Calculated properties

Task: estimate the PBE0 result for tellurium dioxide [Fdd2].
Answer: magnetic moment 0.00 Bohr magnetons per atom

Q: What does r2SCAN+rVV10 give for Rb₂WCl₆ [I4/mmm]?
A: The calculated smallest direct band-gap energy Eg,dir is 0.24 eV.

Q: What does r2SCAN give for CaCu₂Si₂ [I4/mmm]?
A: The D_calc is 4.62 g cm⁻³ and the DOS at the Fermi level is 0.29 per eV per atom.

Task: estimate the PBEsol, quasi-harmonic to first order result for ZnAl3Sb4 [P-43m].
Answer: direction-averaged linear CTE at 300 K from PBEsol 4.4 ppm/K, mean linear CTE (300–1000 K, PBEsol) 5.1 ppm/K and average Grüneisen parameter at 300 K (PBEsol) 0.49

Task: estimate the r2SCAN result for Y₄AsS₃ [I4/mmm].
Answer: D_calc 4.96 g cm⁻³, energy above the convex hull of competing phases -1 meV/atom and DOS at the Fermi level 0.40 per eV per atom

Task: estimate the rev-vdW-DF2 result for ScCl3 [R-3].
Answer: D_calc 2.45 g cm⁻³ and energy above the convex hull of competing phases -368 meV/atom
When it is measured, the density is 2.39 g/cm³ (rhombohedral, 298 K, X-ray density).

Task: estimate the Boltzmann equation in PET-MAD (on a structure that the potential relaxed and DFT didn't) result for SrGeS₂ [C2/m] (temperature: 300).
Answer: mean free path above which phonons carry half of the heat at 300 K (Boltzmann transport, machine-learned potential) 25.4 nm

Q: What does r2SCAN give for Ti₂O₃F₂ [Cmmm]?
A: The D_calc is 3.39 g cm⁻³, the energy above the convex hull of competing phases is 18 meV/atom and the E_coh is 6.25 eV atom⁻¹.

Task: estimate the r2SCAN+D3 result for tetradymite (Bi₂Te₂S).
Answer: formation energy per atom -0.34 eV atom⁻¹

Task: estimate the r2SCAN result for Ti₃ON₂ [Immm].
Answer: cell volume per atom 9.6 Å³ per atom

Task: estimate the r2SCAN+rVV10 result for Lu₂TcAl [Fm3̄m].
Answer: formation energy per atom -0.27 eV atom⁻¹

Q: What does PBEsol give for BiThTe [I4/mmm]?
A: The formation energy per atom is -0.91 eV atom⁻¹.

Q: What does r2SCAN give for ScP3 [Im-3]?
A: The formation energy per atom is -0.56 eV atom⁻¹.

Task: estimate the r2SCAN result for Li7SrIn [Amm2].
Answer: D_calc 1.90 g cm⁻³, E_coh 1.77 eV atom⁻¹ and DOS at the Fermi level 0.464 per eV per atom

Q: What does r2SCAN give for LuScS₂ [R3̄m]?
A: The r2SCAN resistivity of a square wire of width 8 nm at 300 K is 46.7 μΩ cm.

Q: What does PBEsol give for LiPbPO₄ [Cc]?
A: The magnetic moment is 0.00 Bohr magnetons per atom.

Task: estimate the r2SCAN result for TaO₂I [Imm2].
Answer: ε_inf 5.98

Task: estimate the r2SCAN result for Ce2RuCN2 [Immm].
Answer: cell volume per atom 14.1 Å³ per atom

Task: estimate the r2SCAN result for K₂InAlS₄ [I4̄].
Answer: D_calc 2.68 g cm⁻³, energy above the convex hull of competing phases 44 meV/atom and E_coh 3.74 eV atom⁻¹

Q: What does r2SCAN give for CaBe₂Ge₂ [P3̄m1]?
A: The magnetic moment is 0.00 Bohr magnetons per atom.

Task: estimate the r2SCAN result for LiCuSbO₄ [P2/m].
Answer: D_calc 5.28 g cm⁻³, energy above the convex hull of competing phases 69 meV/atom and E_coh 4.22 eV atom⁻¹

Q: What does r2SCAN give for Bi2ZnO6 [P42/mnm]?
A: The formation energy per atom is -1.05 eV atom⁻¹.

Task: estimate the r2SCAN result for HfTiTcB₂ [Pmc2₁].
Answer: D_calc 9.55 g cm⁻³, energy above the convex hull of competing phases 26 meV/atom, E_coh 6.80 eV atom⁻¹ and DOS at the Fermi level 0.23 per eV per atom

Q: What does r2SCAN+rVV10 give for MgInCl₃ [R3m]?
A: The D_calc is 3.37 g cm⁻³, the energy above the convex hull of competing phases is 24 meV/atom and the E_coh is 3.40 eV atom⁻¹.

Task: estimate the r2SCAN result for La₂ZnO₄ [I4/mmm].
Answer: formation energy per atom -3.03 eV atom⁻¹

Q: What does r2SCAN give for strontium stannate [Imma]?
A: The cell volume per atom is 13.3 Å³ per atom.
In the lab, SrSnO3 (Pnma) shows a volume of 13.07 Å³/atom (diffraction).

Q: What does r2SCAN give for MgCo₄BeSi₂ [P4/mmm]?
A: The site magnetic moment (max.) is 0.66 μB, the μ0M is 0.00 T, the magnitude of the spin polarization at the Fermi level is 0.0 % and the energetic preference for ferromagnetism over the lowest-lying alternative ordering is -17 meV per magnetic atom.

Q: What does r2SCAN give for Li₂PdH [R3̄m]?
A: The minimum over directions of the r2SCAN phonon-limited resistivity ρ at 300 K is 3.40 μΩ cm, the resistivity anisotropy ρ_max/ρ_min (r2SCAN) is 15.33, the r2SCAN electron-phonon resistivity at 77 K in the Ziman approximation is 0.73 μΩ cm, the phonon-limited temperature coefficient of resistivity α (r2SCAN, 300 K) is 0.391 % per K, the Drude mean free time of electrons at 300 K from the r2SCAN functional is 39.9 fs and the plasma energy ħω_p (r2SCAN) is 4.98 eV.

Q: What does HSE06 give for Tl₂Sn₂Te₃ [C2/m]?
A: The calculated band gap is 0.52 eV.

Q: What does phonons alone in r2SCAN, at 300 K give for Sc6N2H7 [P-31m]?
A: The mean free path of conduction electrons at 300 K with the r2SCAN meta-GGA is 7.1 nm.

Task: estimate the r2SCAN result for Hf2SiAsTe2 [P-4m2].
Answer: plasma energy ħω_p (r2SCAN) 3.89 eV, r2SCAN resistivity of a square wire of width 8 nm at 300 K 25.2 μΩ cm, r2SCAN electron-phonon resistivity at 77 K in the Ziman approximation 2.24 μΩ cm, phonon-limited temperature coefficient of resistivity α (r2SCAN, 300 K) 0.38 % per K, Drude mean free time of electrons at 300 K from the r2SCAN functional 19.6 fs and resistivity anisotropy ρ_max/ρ_min (r2SCAN) 36.39

Task: estimate the r2SCAN+rVV10 result for Cs2KSbS4 [I-42m].
Answer: D_calc 3.43 g cm⁻³ and E_coh 3.28 eV atom⁻¹